Calculated properties

| crystal | space group | case | functional | remark | result | observed |
|---|---|---|---|---|---|---|
| Ca1 Ge1 O8 Te2 | R-3m | - | DFT (LDA) | - | N(E) within ~0.4 eV of E_F 0.224 states/eV per atom | - |
| As1 Ni1 V1 | Pnma | +1% axial strain in the [100] direction | DFT-r2SCAN | - | maximum first-shell As–neighbour separation r_max 2.640 Å; average lateral strain -0.288 % | - |
| C4 W1 Zr4 | I4/m | - | HSE12s | - | volume per atom 13.5 Å³ per atom | - |
| Ni1 O3 Ti1 | R-3 | ordering with R-3 symmetry, 62% of pairs unlike | rigid-ion Morse (force field) | not the ground state | E − E(R-3 order, 25% unlike pairs) 97.58 meV per atom | - |
| Ca2I3Br | P-3m1 | - | DFT-r2SCAN | - | volume per atom 36.0 Å³ per atom | - |
| F6 Ge1 Li1 Rb1 | P312 | +1% (11-20) biaxial strain | DFT-r2SCAN | - | volume per atom 15.5 Å³ per atom | - |
| Ca1 H4 Ti1 | R-3m | in the SrTiH4 lattice | DFT-HSE06 | - | N(E) within ~0.2 eV of E_F 0.185 states/eV per atom; VRH shear modulus G 47.27 GPa; Hill-averaged Young's modulus 108.2 GPa; C11 108.1 GPa; C12 23.80 GPa; C13 16.98 GPa | - |
| C4H5BrN2O | P-1 | under 4 GPa | PET-MAD-S 1.6+D3(BJ) (machine-learned potential) | - | volume per atom 8.9 Å³ per atom | C4H5BrN2O (P-1) at ambient pressure: volume 11.53 Å³/atom (293 K, diffraction) |
| BaPtO3 | P63/mmc | - | DFT-r2SCAN | - | volume per atom 15.3 Å³ per atom | - |
| Br2 Sn1 | Pnma | under uniaxial strain of +3% in the [001] direction, other dimensions fixed | DFT-HSE06 | - | computed smallest valence-to-conduction band gap at the same k-point 3.188 eV | unstrained Br2 Sn1 (Pnma): band gap 3.4 eV (powder, 300 K, diffuse reflectance) |
| B2 Ca1 Te4 | I4/m | - | MN15-L | - | computed VBM–CBM gap 0.77 eV | - |
| Nb11 Ta1 | Cmmm | under 6 GPa | DFT-HSE06 | - | N(E) within ~0.4 eV of E_F 1.157 states/eV per atom | - |